Crystal, Symmetry, Case, lab value, Functional, Remark, Result
V2CdCl6, C2/m, "sheet, 2 layers", -, HSE06 hybrid DFT, not the ground state, net moment 0.67 μB/atom
Ba5Ga2Sb, Fmmm, "Sr substituting for Ba (4-fold site), 1 in 20", -, r2SCAN meta-GGA, -, lattice constant a 12.35 Å; lattice constant b 12.36 Å; lattice constant c 16.82 Å; mean distance from the doped site to its 4 nearest neighbours 3.533 Å; change in volume per atom -0.403 %
ZrSn3S7Te, "P3m1, trigonal", "neutral V_Sn (site 1 of 3), 36-atom host supercell, chemical potentials taken from the elemental phases", -, rVV10, -, defect formation energy 0.50 eV
Ti3Ta3Ge4, "C2, monoclinic", "Si_Ge (site 2 of 3), 1 out of 12", -, r2SCAN+SOC, doubtful: it includes the strain energy of another functional's geometry, substitution energy -0.49 eV
Bi2Se3O10, C2/c, "Ge substituting for Se (4-fold site), 1 in 6", -, DFT (PBEsol), -, net spin moment of the cell 2 μB; largest spin moment on one atom 0.245 μB
PbVO3Cl, "Pnma, orthorhombic", "neutral v_O (2-fold site), 48-atom supercell", "undoped PbVO3Cl (Pnma): band gap = 2.25 eV (powder, diffuse reflectance)", DFT (PBEsol), -, calculated widest gap near the Fermi level 1.526 eV; calculated gap between filled and empty levels 0.086 eV
Au6Ag15Zn10Ni2, "P1, triclinic", distant dopant pair, -, vdW-DF2, -, density of states within about 0.4 eV of the Fermi level 0.340 states/eV per atom
Y2AuP2O, "C2/m, monoclinic", "(110)-oriented surface, 7.7 Å slab", -, r2SCAN meta-GGA, -, electron affinity 3.18 eV
Pd4Cu5, "Immm, orthorhombic", "neutral V_Pd, 27-atom supercell", -, r2SCAN+D3(BJ), -, density of states within about 0.4 eV of the Fermi level 0.510 states/eV per atom
Ti4Si2CdSb5, "C2, monoclinic", small pair separation, -, DFT-LDA, doubtful: it includes the strain energy of another functional's geometry, interaction energy of the pair (negative for attraction) 0.333 eV
NbV5, "P-3m1, trigonal", "(10-10)-oriented surface, 3.7 Å slab", -, SOGGA, -, density of states within about 0.2 eV of the Fermi level 1.736 states/eV per atom
Mn3Fe4, "I4/mmm, tetragonal", "(101)-oriented surface, 8.2 Å slab", -, DFT (PBEsol), -, net moment 2.07 μB/atom